Measurements on Mo5B2P (I4/mcm) find a = 5.973, c = 11.076 Å (tetragonal Cr5B3 type, 300 K, powder XRD). We ran r2SCAN meta-GGA on Mo5B2P (I4/mcm) and found that its lattice constant a is 5.974 Å, its lattice constant c is 11.08 Å, its density is 8.941 g/cm³, its mean distance to the nearest neighbour is 2.275 Å and its mean distance from P to its 10 nearest neighbours is 2.585 Å. When Ru4RhAl5 (P4/mmm) is calculated with HSE06 hybrid DFT, the calculated band gap is 0.00 eV. When the CsInVCl6(11-20) surface (P312) (13.0 Å thin film) is calculated with TASK (remark: not the ground state), the magnetic moment is 0.33 μB per atom. When the NbW2AlN4(11-20) surface (P3m1) (7.5 Å thin film) is calculated with GGA-PBEsol, the surface energy is 1.60 J/m². When rhenium incorporated on the tungsten sublattice (Re(W)) in WMo2Cr (P4mm) (1 out of 8) is calculated with r2SCAN meta-GGA, the lattice constant a is 3.084 Å, the lattice constant c is 6.167 Å, the mean distance from the doped site to its 14 nearest neighbours is 2.842 Å and the change in volume per atom is -0.225 %. We ran vdW-DF-cx on the (11-20) surface of NiCuF6 (R-3) (9.7 Å film) and found that its density of states within about 0.2 eV of the Fermi level is 0.614 states/eV per atom, its spin polarisation near the Fermi level is -19.31 % and its largest spin moment on one atom is 1.784 μB. We ran r²SCAN+SOC on Hf4InTe8 (R-3m) and found that its density of states within about 0.4 eV of the Fermi level is 0.357 states/eV per atom. We ran WC on V2PtNi8 (C2/m) and found that its calculated band gap is 0.00 eV.